CuPt3CaB (P6/mmm); SevenNet-0 (machine-learned potential); mean atomic volume: 16 Å³ per atom
C6H8N2Se2 (P2_1/c); r2SCAN+D3(BJ); ΔEf: 0.0 eV atom⁻¹
thiourea (thiocarbamide) phase VI; rVV10; mean atomic volume: 10 Å³ per atom
BiLi9Sb2 (Immm), under biaxial strain of +0.75% in the (001) plane; DFT (PBEsol); lowest q = 0 optical phonon frequency ν_opt (minus sign if imaginary): 40.67 cm^-1
cubic perovskite NiAgF3; DFT (PBEsol); maximum site-projected spin moment: 1.489 μB
GeSnC (I-4m2); r2SCAN meta-GGA; mean atomic volume: 19 Å³ per atom
chalcopyrite silver aluminum diselenide; DFT (PBEsol); cell parameter a: 5.908 Å; c: 11.04 Å; volumetric mass density: 5.049 g/cm3; mean nearest-neighbor separation: 2.455 Å [measured: a = 5.96, c = 10.74 Å (chalcopyrite), density = 5.07 g/cm³ (chalcopyrite, X-ray)]
Cd4STe3 (P-43m); TASK; electron effective mass m*: 0.15 m_e
In6WO12 (R-3), +1.6% biaxial strain in the (10-10) plane; MACE-MPA-0 (machine-learned potential); mean atomic volume: 13 Å³ per atom [measured: unstrained In6WO12 (R-3): volume = 12.19 Å³/atom (diffraction)]
Bi2Ba2O5 (P2_1/c), +1.5% axial strain in the [010] direction; SevenNet-0+D3(BJ) (machine-learned potential); mean atomic volume: 19 Å³ per atom
MnC4N6 (manganese(II) dicyanamide) (P4_2/mnm); DFT (PBEsol) (remark: not the ground state); bulk modulus: 31 GPa
PdPt2Ta (Pmmn), under biaxial strain of -1.6% in the (001) plane; r2SCAN meta-GGA; electronic density of states near the Fermi level (within about 0.2 eV): 0.382 states/eV per atom; E_strain: 11.72 meV atom⁻¹; mean in-plane normal stress in the tension-positive convention: -7.762 GPa
Nb3HfN4 (C2/m); r2SCAN meta-GGA; mean atomic volume: 11 Å³ per atom
RbPH (P1); SCAN; hole effective mass mh* harmonically averaged over directions: 2.238 m_e
ZnCu2GeTe4 (Aem2); vdW-DF2 (remark: doubtful: it includes the strain energy of another functional's geometry); ΔEf: -0.1 eV atom⁻¹
CaZn2O3 (Immm), on the lattice of SrZn2O3; HSE06 hybrid DFT; polycrystalline shear wave velocity: 2.791 km s⁻¹; θD from elastic constants: 403.1 K
WMoV9 (Cm); r2SCAN meta-GGA; cell parameter a: 12.49 Å; unit-cell edge length b: 4.288 Å; c: 6.526 Å; volumetric mass density: 8.114 g/cm3; mean nearest-neighbor separation: 2.556 Å; interaxial angle β in the conventional cell: 120.1 deg
L12 Mn3Ge, under biaxial strain of +1.6% in the (111) plane; WC; calculated bandgap: 0.0 eV [measured: unstrained Mn3Ge (phase not stated): band gap = 0 eV (a metal, no gap)]
ZrMgTe2 (P6_3/mmc), at 2 gigapascals; TM (remark: doubtful: the gap is so narrow that the bands may be inverted); electron effective mass m*: 0.59 m_e
HfSiS (P4/nmm); PET-MAD-S 1.6 (machine-learned potential); elastic modulus C44: 93.27 GPa; isotropic Poisson ratio (VRH): 0.228; polycrystalline P-wave velocity: 5.662 km s⁻¹; polycrystalline shear wave velocity: 3.361 km s⁻¹; θD from elastic constants: 434.7 K
Cs3In3P2 (R-3m); r2SCAN meta-GGA; volumetric mass density: 4.954 g/cm3; mean nearest-neighbor separation: 3.154 Å; cell parameter a: 6.065 Å; c: 25.41 Å; mean distance between the indium site and the 2 closest atoms: 2.861 Å
CePt (Cmcm), +3.6% uniaxial strain along [100]; DFT (PBEsol); net spin moment: 0.2 Bohr magnetons per atom
BaSi2 (barium silicide) (P4_332), under biaxial strain of +1.5% in the (001) plane; r2SCAN meta-GGA; volumetric mass density: 4.129 g/cm3; mean nearest-neighbor separation: 2.767 Å; shortest Si–neighbor distance in the first coordination shell: 2.460 Å; longest Si–X distance (X = first-shell neighbor): 2.474 Å; (001) out-of-plane strain: -1.156 % [measured: unstrained BaSi2 (orthorhombic BaSi2 type, Pnma): density = 3.54 g/cm³]
SnNiAu2 (R3m); r2SCAN meta-GGA; ΔEf: 0.0 eV atom⁻¹
Nb4ZrFe5 (P4/mmm), at 6 GPa; optB88-vdW; net spin moment: 0.4 Bohr magnetons per atom
Bi2Ca5O2 (P4/mmm), under biaxial strain of +1.2% in the (001) plane; HSE06 hybrid DFT; calculated bandgap: 1.5 eV
Ge3AsO4F3 (P1); r2SCAN meta-GGA; calculated bandgap: 4.1 eV
VPtHfS6 (P-31m); DFT-LDA; net spin moment: 0.1 Bohr magnetons per atom
tetragonal CoLa2O4 (I4/mmm); DFT (PBEsol); electronic density of states near the Fermi level (within about 0.2 eV): 0.394 states/eV per atom; DOS spin polarization near EF: -69.33 %; maximum site-projected spin moment: 1.412 μB [measured: CoLa2O4 (phase not stated): ordered moment = 2.9 μB (single crystal, for Co, same in both magnetic phases, not corrected for zero-point reduction, neutron diffraction)]
Mo2Ag2NiAl3 (P4mm); PET-OMat-S (machine-learned potential) (remark: without LO-TO splitting); top zone-centre optical mode: 364 cm^-1
Nb2V3Mo (R-3m), on the lattice of Nb2Cr3Mo; HISS; calculated bandgap: 0.0 eV
V2ZnO4 (R3m), ferromagnetically ordered; vdW-DF2 (remark: doubtful: it includes the strain energy of another functional's geometry); ΔEf: -2.3 eV atom⁻¹